Simulation summary

compound  space group  case  theory  remark  result  experiment
CNZr$_{2}$  Pnma  -  PET-MAD-S 1.6 (machine-learned potential)  -  formation enthalpy -1.4 eV per atom  -
Li5Ag3MnO6  Cc  -  r2SCAN  -  maximum spin magnetic moment on a single atom 2.780 μB  -
SrY2SnO6  R32  -  r2SCAN  -  conduction-band effective mass 0.47 mₑ  -
Rb2MgF4  I4/mmm  on the lattice of K2MgF4  HSE06@PBE  -  calculated energy band gap 9.3 eV  -
Hf4AuAgAl6  C2/m  -1% biaxial strain in the (001) plane  PBEsol  doubtful: the average over energy may be far from the value at the Fermi level itself, and can even change the other way  DOS within ~0.4 eV of E$_{F}$ 0.652 states/eV per atom  -
lead scandium tantalate (Pb$_{2}$ScTaO$_{6}$)  Amm2  -  PBE  -  hole eff. mass (directional harmonic avg.) 0.635 mₑ  -
ordered In$_{0.5}$Ga$_{0.5}$AlO$_{3}$  R3  +1.5% [11-20] uniaxial strain  HSE06@PBE  -  calculated energy band gap 4.4 eV  -
silicon carbide (SiC)  P6$_{3}$mc  (0001)-plane biaxial strain: +0.8%  Tersoff (force field)  -  strain-induced change in total energy 2.411 meV per atom; average of the two in-plane principal stresses (tension taken as positive) 4.716 GPa  -
TiWAl2Co2  P-4m2  -  PBE  -  DOS within ~0.4 eV of E$_{F}$ 0.970 states/eV per atom; spin polarisation in the vicinity of the Fermi level -3.38 %; maximum spin magnetic moment on a single atom 0.312 μB; E − E(Imm2 ordering) 73.44 meV per atom  -
rock salt germanium monosulfide  -  at p = 7.5 GPa  optB88-vdW  -  average volume per atom 19 A^3/atom  GeS (Pnma) at ambient pressure: volume 20.54 Å³/atom (diffraction)
GeHf2N4  R3m  -  SevenNet-0 (machine-learned potential)  -  average volume per atom 12 A^3/atom  -
ordered Cs$_{0.5}$Rb$_{0.5}$CdF$_{3}$  Fm-3m  +2% [111] uniaxial strain  PW91  -  conduction-band effective mass 0.41 mₑ  -